GGA-PBE predicts that AlGa₅PN₅ in #8 has a volume of 13.0 Å³/atom.
GGA-PBE predicts that V₄ScN₅ in #123 has a volume of 15.5 Å³/atom.
MACE-MPA-0 (machine-learned potential) gives Rb₂Se₃ in #36 (remark: doubtful: it relaxed to a cell whose proportions differ from the given one's by over 8%) a volume of 36.3 Å³/atom. Experiment gives it a volume of 34.02 Å³/atom (diffraction).
LDA gives ordered In₀.₈Ga₀.₂Sb in #44 a volume of 32.5 Å³/atom.
PET-OMat-S+D3(BJ) (machine-learned potential) predicts that ordered Mg₀.₅Zn₀.₅Se in #8 has a volume of 24.3 Å³/atom.
r²SCAN predicts that chalcopyrite ZnGeP₂ in #122 has a volume of 19.9 Å³/atom. In experiments on it, the volume is 20.05 Å³/atom (diffraction).
MACE-MPA-0 (machine-learned potential) gives CuAu-ordered Al₀.₅Ga₀.₅As a volume of 23.6 Å³/atom.
GGA-PBEsol gives Rh a volume of 13.5 Å³/atom. Measurements on Rh (Fm-3m) find a volume of 13.75 Å³/atom (diffraction).
GGA-PBEsol gives CdZnNa₄S₄ in #23 a volume of 22.1 Å³/atom.
PBEsol+D3(BJ) predicts that AlSb has a volume of 28.2 Å³/atom. As measured, AlSb (F-43m) has a volume of 28.86 Å³/atom (diffraction).
GGA-PBE gives Nb₂Ta₂C₃N in #35 a volume of 11.4 Å³/atom.
GGA-PBE gives chalcostibite CuSbS₂ in #62 a volume of 21.3 Å³/atom. When it is measured, the volume is 20.69 Å³/atom (diffraction).
GGA-PBE gives BiAlNiPd in #31 a volume of 17.5 Å³/atom.
PET-OMat-S (machine-learned potential) predicts that ScBC in P63/mmc has a volume of 9.0 Å³/atom.
GGA-PBE gives WTiC in #156 a volume of 12.6 Å³/atom.
r²SCAN gives Sr₄Pd₈As₄BiSbP₂ in #107 a volume of 20.6 Å³/atom.
PET-OMat-S (machine-learned potential) gives MnCoNi2 in Pmmm a volume of 11.4 Å³/atom.
GFN1-xTB (tight binding) predicts that In₄P₂AsBi in #1 has a volume of 30.3 Å³/atom.
GGA-PBE gives ordered Al₀.₂₅Ga₀.₇₅Sb in #215 a volume of 30.1 Å³/atom.
GGA-PBEsol predicts that ordered Ge₀.₂₅Si₀.₇₅O₂ in #12 has a volume of 8.3 Å³/atom.
SevenNet-0+D3(BJ) (machine-learned potential) predicts that ScYN₂ in #123 has a volume of 13.0 Å³/atom.
vdW-DF2 predicts that TiHfCd₂O₆ in #146 has a volume of 13.0 Å³/atom.
GGA-PBEsol gives GeC₃ in #44 a volume of 8.6 Å³/atom.
PBEsol+D3(BJ)-ATM gives ilmenite-type NbNaO₃ in #148 a volume of 12.4 Å³/atom. Measurements on NbNaO3 (R-3) find a volume of 12.83 Å³/atom (diffraction).
LDA predicts that TiN has a volume of 9.1 Å³/atom. When it is measured, the volume is 9.51 Å³/atom (diffraction).
PBE+D3(BJ) predicts that ordered InSe₀.₆₂₅S₀.₃₇₅ in #8 has a volume of 27.9 Å³/atom.
GGA-PBE predicts that ordered ZnTe₀.₅S₀.₅ in #115 has a volume of 24.6 Å³/atom.
r²SCAN predicts that In4Ga2P3As3 in Cm has a volume of 25.2 Å³/atom.
GGA-PBE predicts that TaWMo2 in Fm-3m has a volume of 16.3 Å³/atom.
GGA-PBEsol gives Ni a volume of 10.4 Å³/atom. In experiments on Ni (Fm-3m), the volume is 10.94 Å³/atom (diffraction).
GGA-PBEsol predicts that Ni₂Ge in #194 has a volume of 11.4 Å³/atom.
GGA-PBE gives Ta2Nb2As3P in P1 a volume of 17.2 Å³/atom.